Simulation summary

crystal, space group, functional, remark, result, experimental value
AuSrAs, P6₃/mmc, r²SCAN, -, cell volume per atom 24.8 Å³ per atom, -
ThTe3, Cmcm, r²SCAN+rVV10, -, theoretical density 8.00 g/cm3; cohesive energy 4.56 eV per atom; Fermi-level density of states 0.295 per eV per atom, "ThTe3 (ZrSe3 type, monoclinic, P21/m): density = 7.44 g/cm³ (X-ray density, X-ray diffraction)"
CdCsSb, P2₁3, r²SCAN+rVV10, -, theoretical density 5.20 g/cm3; cohesive energy 2.10 eV per atom, -
AgKO₂, Cmcm, r²SCAN, -, cell volume per atom 18.7 Å³ per atom, -
δ-YH₂, -, r²SCAN, -, cell volume per atom 11.7 Å³ per atom, volume = 11.71 Å³/atom (diffraction)
Bi₂YO₄I, P4/mmm, "r²SCAN, of the electrons alone", -, birefringence Δn 0.195; optical refractive index 2.449, -
MgLiF₃, Pna2₁, r²SCAN, -, heat of formation -3.53 eV per atom, -
InSb(P2O7)2, Pna21, r²SCAN+rVV10, -, lowest optical phonon frequency at Γ 51 1/cm; maximum phonon frequency ω_max at Γ (with NAC) 1300 1/cm, -
YSBr, Pmmn, HSE06, -, computed Eg^dir 3.84 eV, -
Cu₄Ba₂Li₅, R3m, r²SCAN, -, net magnetic moment μ 0.08 μB/atom, -
YCI, C2/m, HSE06, -, computed electronic band gap 0.00 eV, "band gap = 0 eV (a metal, no gap)"
Ir2Te2BrCl, Pmm2, r²SCAN+rVV10, -, net magnetic moment μ 0.00 μB/atom, -
PtThLi, P6̄2m, r²SCAN, -, theoretical density 11.38 g/cm3; cohesive energy 5.25 eV per atom; Fermi-level density of states 0.702 per eV per atom, -
TiCa₂SiO₆, P2₁/c, r²SCAN, -, high-frequency relative permittivity 4.61; lowest optical phonon frequency at Γ 107 1/cm; maximum phonon frequency ω_max at Γ (with NAC) 867 1/cm; mean polar phonon frequency 245 1/cm, -
TiScN₂, R3̄m, r²SCAN, -, theoretical density 4.86 g/cm3; decomposition energy (negative if stable) 7 meV per atom; cohesive energy 6.63 eV per atom; Fermi-level density of states 0.25 per eV per atom, -
Ta₂SrKO₆, P4/mmm, r²SCAN, -, photon-energy span of the optically clear window above the lowest-lying plasmon mode 2.93 eV; hyperbolic bandwidth 0.00 eV; C* 44; lightness L* 18; CIELAB red–green component 42; b* value -13, -
SrCaSn2O6, R3, HSE06, -, cell volume per atom 14.0 Å³ per atom, -
GeS, Cmc21, "an independent-particle absorption spectrum (r²SCAN+rVV10, shifted to HSE06's gap)", -, birefringence at a wavelength of 589 nm 1.577; RI at 589 nm 5.36; computed offset of the absorption edge above Eg 0.01 eV, GeS (Pnma): refractive index = 3.48 (at 589 nm)
Ba₄N₂IBr, R3̄m, r²SCAN+rVV10, -, theoretical density 5.42 g/cm3; decomposition energy (negative if stable) 1 meV per atom; cohesive energy 4.08 eV per atom, -
NbTiInN₄, Ima2, HSE06, -, computed Eg^dir 2.28 eV, -
Y₂Se₃Br, C2/m, "r²SCAN, averaged at 300 K", -, average hole effective mass 0.74 mₑ, -
ScRbTe₂, R3̄m, r²SCAN, without LO-TO splitting, ω_max(Γ) 235 1/cm, -
Nb₆Zr₃Ge₂C₇, P3̄m1, "PBEsol, quasi-harmonic to first order", -, "average linear thermal expansion coefficient at room temperature (PBEsol) 6.4 10⁻⁶/K; average αL (PBEsol, 300–1000 K) 7.5 10⁻⁶/K; PBEsol Grüneisen parameter γ at room temperature 1.77; PBEsol temperature derivative of pressure at constant volume at room temperature 4.46 MPa/K", -
PbIBr, P2₁/m, r²SCAN+rVV10, -, ε(0) 17.5, -
YbAc2S4, I-42d, HSE06, -, computed electronic band gap 2.04 eV, -
Cd₄Pt₄Pd, I4/mmm, linear response in PBEsol, -, total EPC strength 0.17, -
Cu₂MgSi, P6₃/mmc, "r²SCAN, for the best-conducting or the mean polarisation", above a zero of ε1 at 1.78 eV that is too damped to count, lowest plasmon energy for the most conductive or the average polarisation 16.61 eV, -
D023-ZrGa3, I4/mmm, PBEsol, -, phonon-limited electrical resistivity at room temperature in the lowest-resistivity direction 9.71 uOhm cm; electrical resistivity anisotropy ratio (max/min) 2.48; phonon contribution to the electrical resistivity at 77 K (Ziman formula) 1.87 uOhm cm; phonon-limited TCR at room temperature 0.362 % per K; electron momentum relaxation time at room temperature (Drude model) 17.0 fs; plasma frequency (PBEsol) 4.87 eV, -
Cu3VSe4, P-43m, r²SCAN, -, maximum eigenvalue of the hole effective-mass tensor 0.76 mₑ; energy separation between the highest and second-highest valence bands at the VBM k-point 0.00 eV; electron Fermi surface complexity factor 2.9, -
Mn2RuRh, Fm-3m, "r²SCAN, from the Fermi surface", -, average Drude plasma frequency 3.77 eV, -
Sc₂KAsTe₂, P3̄m1, r²SCAN, -, net magnetic moment μ 0.00 μB/atom, -
Rb2O2·2H2O, Immm, r²SCAN+rVV10, -, net magnetic moment μ 0.00 μB/atom, -